Calculations on C₁₄H₁₀N₄O₄ [P-1, triclinic] with HSE06+D3 yield a calculated E_g^dir of 4.285 eV. With HSE06, we obtain for Al₃BAs₄ [Cm, monoclinic] (lattice parameters set to Ga₃BAs₄ values) a calculated E_g^dir of 1.670 eV. With vdW-DF-cx, we obtain for elemental chlorine [Cmce, orthorhombic] a calculated E_g^dir of 1.913 eV. Calculations on C₂HgN₂Se₂ [P2₁/c, monoclinic] with HSEsol yield a calculated E_g^dir of 3.320 eV. Calculations on Pb₂STe [R3m, rhombohedral] (-0.5% (0001) biaxial strain) with PBEsol yield a calculated E_g^dir of 0.432 eV. Calculations on silicon mononitride [Pnnm, orthorhombic] with TASK yield a calculated E_g^dir of 3.344 eV. With HSE06, we obtain for In₂PAs [Pm, monoclinic] (under biaxial strain of +2.4% in the (001) plane, other dimensions fixed) a calculated E_g^dir of 0.543 eV. Calculations on MgPb₃S₂SeTe [I4mm, tetragonal] (uniaxially strained by +0.8% along [110]) with HSE06 yield a calculated E_g^dir of 1.261 eV and a median optical excitation energy of 3.611 eV. With HSE06, we obtain for CdPb₂SnTe₃S [Pm, monoclinic] a calculated E_g^dir of 0.849 eV. With r2SCAN+D3(BJ)-ATM, we obtain for C₆H₅I₂N [P2₁2₁2₁, orthorhombic] (-1% (010) biaxial strain) a calculated E_g^dir of 3.037 eV. Experiment gives Li2CdGeS4 (Pmn21) a band gap of 3.1 eV (powder, diffuse reflectance). With HSE06, we obtain for Li₂CdGeS₄ [I-42m, tetragonal] a calculated E_g^dir of 3.451 eV. With HSE03, we obtain for CuGaOSe [P3m1, trigonal] (at 5 gigapascals) a calculated E_g^dir of 0.706 eV. With GW (G0W0@HSE06), we obtain for RbLiCuAs [P2₁/m, monoclinic] (+1% (001) biaxial strain) a calculated E_g^dir of 1.681 eV. With HSE06+D3(BJ), we obtain for C₄H₁₀N₁₂O₈ [C2/c, monoclinic] (at 6 gigapascals) a calculated E_g^dir of 4.389 eV and a reciprocal of the direction-averaged inverse hole effective mass of 1.819 m_0. With rVV10, we obtain for C6H5ClN2O2 [Pc] (at 0.5 GPa) a calculated E_g^dir of 1.561 eV. With r²SCAN, we obtain for CuPN2 [I-42d] (+1.6% biaxial strain in the (100) plane, other dimensions held) a calculated E_g^dir of 2.414 eV.